{"formula": "KCuHfS3", "sg": "Cmcm", "xc": "r2SCAN+rVV10", "energy to give off solid S [eV per S atom]": 1.83, "mass that the first step gives off as S [%]": 5.7}
{"formula": "lithium vanadium oxide Li3V2O5", "sg": "Fddd, orthorhombic", "xc": "r2SCAN+U", "net moment [μB per atom]": 0.0}
{"formula": "EuFeO2", "sg": "P4/mmm", "xc": "r2SCAN+U", "energy of the trivalent state above the divalent one [eV per ion]": 0.71, "shrinkage in volume from the divalent to the trivalent state [%]": 7.5}
{"formula": "ClO4PTi", "sg": "P4/nmm, tetragonal", "xc": "r2SCAN+rVV10", "shear modulus [GPa]": 31, "Young's modulus [GPa]": 76}
{"formula": "VI2", "sg": "Pbcn", "xc": "r2SCAN+rVV10", "volume [Å³ per atom]": 31}
{"formula": "U2O3", "sg": "P-3m1", "xc": "r2SCAN+U", "energy of formation [eV per atom]": -3.2}
{"formula": "calcium chromium fluoride CaCrF7", "sg": "Imma, orthorhombic", "xc": "r2SCAN+U", "theoretical least direct gap [eV]": 0.96}
{"formula": "Al2O6SbTl", "sg": "C2/m, monoclinic", "xc": "r2SCAN+rVV10", "volume [Å³ per atom]": 15}
{"formula": "F2LiLuO", "sg": "Pnma, orthorhombic", "xc": "DFT (r2SCAN)", "theoretical band gap [eV]": 5.2}
{"formula": "AgCoCl3", "sg": "R-3c", "xc": "DFT (r2SCAN)", "density [g/cm³]": 4.47, "energy above competing phases [meV/atom]": 44, "cohesive energy [eV/atom]": 3.12}
{"formula": "ordered CoTe0.5Se1.5", "sg": "Pc, monoclinic", "xc": "DFT (r2SCAN)", "volume [Å³ per atom]": 19}
{"formula": "Br3CdCs2I", "sg": "P4/nmm, tetragonal", "xc": "DFT (r2SCAN)", "density [g/cm³]": 4.30, "energy above competing phases [meV/atom]": 0, "cohesive energy [eV/atom]": 2.69}
{"formula": "strontium ruthenium oxide SrRuO4", "sg": "I4_1/a, tetragonal", "xc": "DFT (PBE)", "volume [Å³ per atom]": 15}
{"formula": "YOs3B2", "sg": "P6/mmm", "xc": "DFT (PBE)", "energy of formation [eV per atom]": -0.3}
{"formula": "cesium iron sulfide Cs3FeS3", "sg": "C2/m, monoclinic", "xc": "the learned potential PET-OMATPES, at its own relaxed structure and not DFT's", "volume in a learned potential, at its own relaxed structure [Å³ per atom]": 35.37, "formation energy in a learned potential, at its own relaxed structures [eV per atom]": -1.167, "energy above rivals in a learned potential, at its own relaxed structures [meV per atom]": -44}
{"formula": "lutetium tantalum oxide LuTaO4", "sg": "Cmc2_1, orthorhombic", "xc": "hybrid DFT (HSE06)", "volume [Å³ per atom]": 13, "measured": "LuTaO4 (P2/c): volume = 11.92 Å³/atom (diffraction)"}
{"formula": "beta-AlLi", "sg": "Fd-3m, cubic", "xc": "DFT (PBE)", "bulk modulus [GPa]": 48}
{"formula": "vanadium oxide VO2", "sg": "P2_1/c, monoclinic", "xc": "r2SCANh", "largest atomic moment [μB]": 0.78, "magnetisation [T]": 0.36, "lead of parallel spins over the best other order [meV per magnetic atom]": 11}
{"formula": "potassium nickel cobalt fluoride K2NiCoF6", "sg": "P4/mmm, tetragonal", "xc": "r2SCAN+U", "volume [Å³ per atom]": 13}
{"formula": "barium calcium iridium hydride BaCaIrH5", "sg": "P4mm, tetragonal", "xc": "hybrid DFT (HSE06)", "theoretical least direct gap [eV]": 0.95}
{"formula": "iron rhodium silicide Fe2RhSi", "sg": "P4/nmm, tetragonal", "xc": "DFT (r2SCAN)", "largest atomic moment [μB]": 2.95, "magnetisation [T]": 1.25, "size of the spin polarisation at Fermi level [%]": 43, "lead of parallel spins over the best other order [meV per magnetic atom]": 55.5}
{"formula": "Br4I2MnTc", "sg": "C2, monoclinic", "case": "transition: Néel", "xc": "PBE force theorem", "Curie-Weiss temperature by the force theorem [K]": -260}
{"formula": "Fe2SbO6", "sg": "Cm", "xc": "DFT (r2SCAN)", "net moment [μB per atom]": 0.0}
{"formula": "Ruddlesden–Popper Cs2SnI2Cl2", "sg": "I4/mmm", "xc": "DFT (r2SCAN)", "electronic permittivity by r2SCAN": 4.09}